First-principles data

Compound, Symmetry, System, Functional, Remark, Result, experiment
K2O6SbTa, P4/mmm, -, MACE-MPA-0 (machine-learned potential), -, atomic volume 13.1 Å³ per atom, -
PdNi3Ge2Si2, Pm, +2% uniaxial strain along [001], MACE-MPA-0 (machine-learned potential), -, "total energy per atom referenced to zero strain 1.879 meV/atom; σ (uniaxial, tension positive) 2.277 GPa", -
CoRh, R-3m, -1.5% biaxial strain parallel to (0001), PBE, -, atomic volume 12.5 Å³ per atom, -
Ba2BiTaO6, R-3, -1% biaxial strain in the (0001) plane, PBEsol, -, hole effective mass (harmonic mean over directions) 0.404 mₑ, -
MgZn5O6, Cm, -1.6% biaxial strain in the (001) plane, PBE, -, lattice parameter a 11.80 Å; lattice parameter b 3.241 Å; c lattice constant 7.885 Å; ρ_calc 5.079 g cm⁻³; average nearest-neighbor distance 1.988 Å; shortest bond length from O to its first coordination sphere 1.968 Å, -
Hg3Mg4O7, R-3m, -, r2SCAN, doubtful, density of states within about 0.4 eV of the Fermi energy 0.050 states/eV per atom, -
rock salt stannous telluride, Fm-3m, -, PBE, doubtful: the gap is so narrow that the bands may be crossed or inverted, theoretical E_gap 0.05 eV, "band gap 0.3 eV (rock-salt, 0 K, direct)"
BaP2Pd2, P4/mmm, -, r2SCAN, without LO-TO splitting, highest optical phonon frequency at Γ 347 1/cm, -
O6Si2Sn, C2, -, PBE, -, atomic volume 14.4 Å³ per atom, -
CeEu3O4, Amm2, at 15 GPa, PBE, -, atomic volume 17.8 Å³ per atom, -
HfSe6VZr, -, "2D form, +0.5% in-plane biaxial strain", PW91, doubtful, WF 5.53 eV, -
CoFeNi, Amm2, +3% biaxial strain parallel to (001), PBE, -, net magnetization 1.62 Bohr magnetons per atom, "unstrained Fe0.333Co0.333Ni0.333 (alloy, Fm-3m): saturation moment per atom 1.702 μB (5 K, SQUID magnetometry)"
Bi2GaIn, P4/mmm, "(001) biaxial strain, ε_∥ = +4.5%, ε_⊥ = 0", WC, -, density of states within about 0.2 eV of the Fermi energy 0.599 states/eV per atom; average band velocity magnitude at E_F 8.402 10⁵ m/s, -
V2Se3Te, Pmn21, on the lattice of Mo2Se3Te, PBE+D3(BJ), -, average nearest-neighbor distance 2.510 Å; average distance from the V site to its 6 nearest neighbors 2.535 Å, -
CGe7, Amm2, -, rev-vdW-DF2, -, density of states within about 0.2 eV of the Fermi energy 0.130 states/eV per atom, -
AlO6ScY2, P-6m2, +1% biaxial strain parallel to (0001), MACE-MPA-0 (machine-learned potential), -, lowest zone-center optical phonon frequency (negative if imaginary) 101.6 1/cm, -